First-principles data

When Li3GdSb2 (space group P-3m1) is calculated with DFT-PBE, the density ρ is 5.38 g/cc, the energy above the lowest-energy combination of other phases is -30 meV atom⁻¹ and the energy of cohesion is 3.17 eV per atom. We ran DFT-r2SCAN on perovskite LiEuH3 and found that its density ρ is 5.22 g/cc, its energy above the lowest-energy combination of other phases is -8 meV atom⁻¹ and its energy of cohesion is 2.76 eV per atom. When Ba3Se2Cl2 (space group R-3m) is calculated with G0W0 with the Bethe-Salpeter equation (from r2SCAN), the G0W0-BSE energy of the first direct exciton is 4.20 eV and the calculated excitonic binding energy entering the optical bandgap is 0.59 eV. When NaAlS2 (space group R-3m) is calculated with r2SCAN+rVV10, the volume is 17.6 Å3/atom. We ran DFT-r2SCAN on Pd2RhTe2 (space group Ibam) (no spin) and found that its volume is 19.5 Å3/atom. When dilithium carbonate (Li2CO3) (space group P4_2mc) is calculated with DFT-HSE06, the E_form is -1.96 eV per atom. In experiments on Li2CO3 (C2/c), the formation enthalpy is -1215.9 kJ/mol (298 K). When K2MoO4 (space group C2/m) is calculated with DFT-r2SCAN, the ion-clamped dielectric constant (r²SCAN) is 2.60. When Co2ZrAl (space group Fm-3m) is calculated with DFT-r2SCAN, the density ρ is 6.98 g/cc, the energy above the lowest-energy combination of other phases is -86 meV atom⁻¹, the energy of cohesion is 5.20 eV per atom and the DOS at E_F is 0.24 per eV per atom. When Rb2NaBa2BiI4 (space group P2/m) is calculated with DFT-r2SCAN, the total magnetic moment per atom is 0.00 Bohr magnetons per atom. We ran the Bethe-Salpeter equation (on r2SCAN's bands, from G0W0's gap) on (H3O)2NaAl3F12 (space group R-3m) (gap: G0W0) and found that its calculated E_opt (lowest bright exciton, QP gap from G0W0) is 11.04 eV. We ran r2SCAN+rVV10 on La2PdSe4 (space group P2_1/c) and found that its density ρ is 6.61 g/cc, its energy above the lowest-energy combination of other phases is 14 meV atom⁻¹ and its energy of cohesion is 5.16 eV per atom. When InMo3Se3 (space group P63/m) is calculated with DFT-r2SCAN, the total magnetic moment per atom is 0.00 Bohr magnetons per atom. We ran DFT-HSE06 on CaBeSiO4 (space group I-4) and found that its E_form is -3.04 eV per atom. When Y3CI3 (space group C2/m) is calculated with DFT-r2SCAN, the largest atom-resolved magnetic moment is 0.13 μB, the magnetization is 0.05 T, the abs(P(E_F)) is 0.0 % and the energetic preference for ferromagnetism over the lowest-lying alternative ordering is 16 meV per magnetic atom. When Ba2RuH4 (space group P4_2/mnm) is calculated with r2SCANh, the E_form is -0.56 eV per atom. We ran DFT-r2SCAN on CaLaCo2O6 (space group P21) and found that its E_form is -2.25 eV per atom. When Cs2KCoF6 (space group Fm-3m) (double counting: following, kelvin: 600) is calculated with PBEsol+DMFT at 600 K, paramagnetic, the largest long-lived local moment of the paramagnet along a single axis from dynamical mean-field theory is 3.8 μB and the largest single-axis instantaneous local moment from dynamical mean-field theory is 3.82 μB. We ran r2SCAN+U on Na2Ca3V2F12 (space group C2/m) and found that its density ρ is 3.16 g/cc. We ran PBEsol+DMFT at 600 K with U = 7.5 eV, J = 0 eV and a fixed double counting, paramagnetic on CaNi2Pb (space group P4mm) (u: 7.5, j: 0.0, double counting: fixed, kelvin: 600) and found that its gap in the paramagnetic DMFT spectral function is 0.0 eV, its DMFT mass enhancement is 1.9, its γ_DMFT per f.u. is 27.1 mJ/(mol K²), its largest long-lived local moment of the paramagnet along a single axis from dynamical mean-field theory is 0.3 μB and its largest single-axis instantaneous local moment from dynamical mean-field theory is 0.99 μB. When diantimony trioxide (Sb2O3) (space group C2/c) is calculated with DFT-HSE06, the calculated lowest direct bandgap is 3.46 eV. In experiments on Sb2O3 (orthorhombic, Pccn), the optical gap is 3.3 eV. When MnSbO3 (space group Pnma) is calculated with a study of an altermagnet's splitting in HSE06 (with r2SCAN+U's k-mesh correction) (remark: from a coarse k-mesh), the mean altermagnetic spin-splitting energy calculated with the HSE06 hybrid functional is 0.032 eV. When Li3Sr2NbN4 (space group C2/c) is calculated with DFT-r2SCAN, the volume is 14.2 Å3/atom. We ran DFT-r2SCAN on BaAg2Sn2 (space group I4/mmm) and found that its volume is 27.0 Å3/atom. Experiment gives it a volume of 26.26 Å³/atom (diffraction). When CsAuBrCl2 (space group Imm2) is calculated with r2SCAN+rVV10, the total magnetic moment per atom is 0.00 Bohr magnetons per atom.